Computed values

Measurements on GeTe (Fm-3m) at ambient pressure find a volume of 27.27 Å³/atom (diffraction).
Q: What does optB86b-vdW give for cubic GeTe (Fm-3m) (at a pressure of 2 GPa)?
A: The volume is 26.0 Å³/atom.

Q: What does rVV10 give for C54H58Sn2 (P-1)?
A: The bulk modulus is 10 GPa.

Q: What does HSE06 give for Nb$_4$V$_2$Mo$_3$ (P-3m1) ((0001) biaxial strain, ε = +2%)?
A: The calculated band gap is 0.00 eV.

Q: What does r2SCAN give for W$_3$Ta$_7$ (C2/m) (same cell size and shape as Nb$_3$Ta$_7$)?
A: The electronic density of states near the Fermi level (within about 0.2 eV) is 0.954 states/eV per atom.

Task: estimate the r2SCAN result for YTaO4 (Cmc21) (+3% uniaxial strain along [001], other dimensions held).
Answer: electron effective mass m* 1.57 m₀

Q: What does PBEsol give for stannite-type Cu$_2$CdGeTe$_4$ (strained +1.5% in shear between [110] and [001])?
A: The elastic strain energy is 0.518 meV atom⁻¹ and the shearing stress is 0.412 GPa.

Task: estimate the rev-vdW-DF2 result for Zn2CuGaSe4 (Amm2).
Answer: calculated band gap 0.00 eV

Q: What does SCAN0 give for Ba$_2$HfOS$_3$ (Immm)?
A: The calculated band gap is 3.50 eV.

Q: What does PBEsol+U+SOC give for Eu2MnH6 (P-3m1, No. 164)?
A: The electronic density of states near the Fermi level (within about 0.2 eV) is 0.568 states/eV per atom, the largest local magnetic moment (spin contribution) is 6.677 μ_B and the maximum absolute m$_{orb}$ over all atomic sites is 0.035 μ_B.

Q: What does MACE-MPA-0 (machine-learned potential) give for HfV$_2$C (Cmcm) (remark: without LO-TO splitting)?
A: The maximum zone-center phonon frequency (no LO-TO splitting) is 407 1/cm.

Q: What does LDA give for tetragonal perovskite SrHfO$_3$ (uniaxially strained by +1.5% along [110]) (remark: doubtful)?
A: The directional harmonic mean hole mass ⟨1/m$_h$*⟩⁻¹ is 2.422 m₀.

Task: estimate the LDA result for Ta$_4$V$_6$PbSi (P-3m1).
Answer: electronic density of states near the Fermi level (within about 0.4 eV) 1.084 states/eV per atom

Q: What does rVV10 give for C$_{14}$H$_8$Se$_2$ (P2$_1$/c) ((100) in-plane biaxial strain of +2%, no out-of-plane cell relaxation)?
A: The elastic strain energy is 0.748 meV atom⁻¹ and the average in-plane stress (σ$_{xx}$ + σ$_{yy}$)/2 (tensile > 0) is 0.478 GPa.

Q: What does r2SCAN+rVV10 give for Ti$_2$NiZn$_5$ (I4/mmm) ((110) biaxial strain, ε = -0.5%)?
A: The electronic density of states near the Fermi level (within about 0.2 eV) is 0.655 states/eV per atom, the elastic strain energy is 0.254 meV atom⁻¹ and the average in-plane stress (σ$_{xx}$ + σ$_{yy}$)/2 (tensile > 0) is -0.586 GPa.

Q: What does TPSS give for ScPd$_2$ (Fd-3m)?
A: The electronic density of states near the Fermi level (within about 0.2 eV) is 0.719 states/eV per atom.

Task: estimate the HSE03 result for GdPd2Si2 (I4/mmm) (-4.5% uniaxial strain along [001]).
Answer: calculated band gap 0.00 eV